Calculated properties

Crystal  Space group  System  experimental value  Functional  Result
Cu2CdSiSe2S2  C2  -  -  HSE06  theoretical E_g^dir 1.90 eV; theoretical E_g (with SOC) 1.88 eV
Sc7W3O20  Cmmm  -  -  r2SCAN+U  E_f -3.17 eV/atom
D019 Fe3Sn  P63/mmc  -  ordered moment 2.27 μB (D0_19, for Fe, 77 K), saturation magnetisation 1.48 T (300 K)  r2SCAN  largest atomic magnetic moment 2.78 μB; saturation magnetization 1.64 T; modulus of the electron spin polarization P(E_F) 32 %; energy by which FM order is favored over the best competing order 49 meV per magnetic atom
LaIr3B  P-6m2  -  -  PBEsol  E_f -0.48 eV/atom
CdGa2Al2SiSb6  I-42d  -  -  r2SCAN+rVV10  E_f -0.12 eV/atom
alpha-SnS  Pnma  -  band gap 1.01 eV (powder, diffuse reflectance spectroscopy)  HSE06  theoretical E_g 1.12 eV
Ca3N2  C2/m  -  -  r2SCAN  rigidity modulus 35 GPa; Young's modulus 91 GPa
MgZrNi4  F-43m  -  -  r2SCAN  volumetric mass density 7.39 g/cm3; ΔE vs. competing phases -36 meV atom⁻¹; cohesive energy per atom 4.72 eV/atom; DOS at the Fermi level 0.49 per eV per atom
CoGaAl2  P42/mnm  (212) surface, no spin  -  r2SCAN+rVV10  surface energy γ 1.73 J/m^2
EuRu2P2  I4/mmm  -  -  r2SCAN  volumetric mass density 7.95 g/cm3; cohesive energy per atom 5.40 eV/atom; DOS at the Fermi level 0.45 per eV per atom
1T-VS2  -  scheme: MBD-FI, parts: layers  -  HSE06+MBD-FI (on r2SCAN+rVV10's structures)  interlayer binding energy (HSE06+MBD-FI) 18.6 meV Å⁻²
BiAsO4  I4_1/amd  -  -  an optimally tuned hybrid (PBE-based)  tuned short-range exact-exchange mixing parameter 25.8 %; ⟨r²⟩ − ⟨r⟩² of the Wannier function used for tuning 0.91 Å²
Li4Ag5CuCd4In10S24  P-4  start: HSE06  -  G0W0@HSE06  min. E_g^dir (G0W0, HSE06 start) 1.27 eV; E_g^dir − E_g (HSE06+G0W0) 0.00 eV
Sc10C5Sb4HF  P3m1  -  -  r2SCAN  theoretical E_g 0.00 eV
Ca2MgGeO  Imma  -  -  r2SCAN  E_f -1.54 eV/atom
NdOBr  P4/nmm  face: (0 0 1)  -  r2SCAN+rVV10  average surface energy γ_avg of the Wulff particle 0.47 J/m^2; Wulff area fraction of the main facet family 66 %; flatness of the minimum-surface-energy crystal shape 4.66; elongation of the equilibrium crystal habit 1; equilibrium morphology sphericity 0.65; formation energy at a particle size of 5 nm -3.101 eV/atom